DFT results

## SrCaAuSb [F-43m], uniaxial strain ∥ [100]: +1.5%, transverse dimensions constant
DFT-r2SCAN results
theoretical band-gap energy: 0.7 eV

## SiSe2F5 [C2/m], +1.5% shear strain between [100] and [010]
r2SCAN+D3(BJ) results
remark: without LO-TO splitting
highest-frequency Γ mode without LO–TO splitting: 829 1/cm

## ZnSe (zinc selenide) [P3m1], under biaxial strain of +3% in the (0001) plane, other dimensions fixed
DFT-r2SCAN results
remark: without LO-TO splitting
highest-frequency Γ mode without LO–TO splitting: 233 1/cm
experiment: unstrained ZnSe (zincblende, F-43m): highest zone-centre phonon = 207 cm⁻¹ (Raman scattering)

## TlLiCd3O4 [Cm]
DFT-HSE06 results
enthalpy of formation: -1.0 eV per atom

## Sc3SiO [P4/mbm]
r2SCAN+rVV10 results
theoretical band-gap energy: 0.0 eV

## KRbLi2Cd2O4 [Cm]
DFT-r2SCAN results
average volume per atom: 15 A^3/atom

## CdSc3O [Pm-3m]
MACE-MPA-0 (machine-learned potential) results
remark: without LO-TO splitting
highest-frequency Γ mode without LO–TO splitting: 365 1/cm

## Mg2Cd3O5 [Imm2]
DFT-PBEsol results
theoretical band-gap energy: 0.5 eV

## WMoPt2 [I4/mmm]
DFT-PBEsol results
K0: 314 GPa

## Ta5Cu [Cmmm]
DFT-HSE06 results
density of states N(E) averaged over approximately EF ± 0.2 eV: 0.882 states/eV per atom

## Na3TeF [Pm-3m], [111] axis strained uniaxially by +3.6%
DFT (LDA) results
low-frequency dielectric constant: 10

## MgCd6Se6Te [R3m]
DFT-r2SCAN results
remark: without LO-TO splitting
highest-frequency Γ mode without LO–TO splitting: 315 1/cm

## MgPb2SnSe3S [Pm]
DFT-PBEsol results
enthalpy of formation: -0.7 eV per atom

## CdZn4S3Te2 [R3m]
r2SCAN+rVV10+SOC results
theoretical band-gap energy: 0.5 eV

## Zr4S7Te [R3m]
HISS results
theoretical smallest direct gap: 1.071 eV
directional harmonic mean hole mass ⟨1/mh*⟩⁻¹: 0.669 m₀

## ZnBi2ZrO6 [R3]
DFT-r2SCAN results
remark: doubtful: two programs disagree under PBEsol
c lattice constant: 14.42 Å